{"compound": "O3 Si1 Sn1 (0001) surface", "space_group": "R-3, #148", "method": "DD-RSH-CAM, with the vacuum from r²SCAN+rVV10", "ionization energy (IE) calculated with the DD-RSH-CAM hybrid functional [eV]": 5.11, "electron affinity χ calculated with DD-RSH-CAM [eV]": 2.12}
{"compound": "SiC: 4H-SiC with 1 C, 2 N and 1 P added, and 3 Si removed, structure 068dc5", "method": "PBEsol", "energy relative to the initial configuration [eV]": -13.62}
{"compound": "Ag2HfCl6", "space_group": "P-31m", "method": "DFT (PBEsol)", "magnetic moment per atom [μ_B/atom]": 0.0}
{"compound": "Ge1 I2 Y2", "space_group": "R3m, #160", "method": "HSE06 hybrid DFT", "calculated minimum vertical gap between the valence and conduction bands [eV]": 0.84}
{"compound": "delafossite YCuO2", "space_group": "R-3m, #166", "method": "r2SCAN meta-GGA", "calculated minimum vertical gap between the valence and conduction bands [eV]": 2.95}
{"compound": "B8 H1 V4", "space_group": "Fmm2, #42", "system": "nonmagnetic calculation", "method": "r2SCAN meta-GGA", "ρ [g cm⁻³]": 5.07, "cohesive energy of the solid [eV/atom]": 5.97, "density of states at the Fermi level [per eV per atom]": 0.386}
{"compound": "alpha-SnS", "space_group": "Pnma", "method": "r2SCAN meta-GGA", "cell volume per atom [Å3/atom]": 27, "expt.": "volume 24.19 Å³/atom (diffraction)"}
{"compound": "LiY2Ru", "space_group": "Fm-3m", "system": "(111) surface", "method": "r²SCAN+rVV10", "work function φ [eV]": 2.8}
{"compound": "K1 S2 Zr2", "space_group": "P-3m1, #164", "method": "r2SCAN meta-GGA", "cell volume per atom [Å3/atom]": 23}
{"compound": "La3Nb2N6", "space_group": "I4/mmm", "method": "DFT-LDA", "formation enthalpy [eV/atom]": -1.6}
{"compound": "beta-dizinc pyrophosphate", "method": "r2SCAN meta-GGA", "formation enthalpy [eV/atom]": -2.2, "expt.": "Zn2P2O7 (C2/c): formation enthalpy -600 kcal/mol, or -2.365 eV/atom (single crystal, 298.15 K)"}
{"compound": "MAX-phase Mo2GaC", "method": "DFT (PBE)", "formation enthalpy [eV/atom]": -0.1}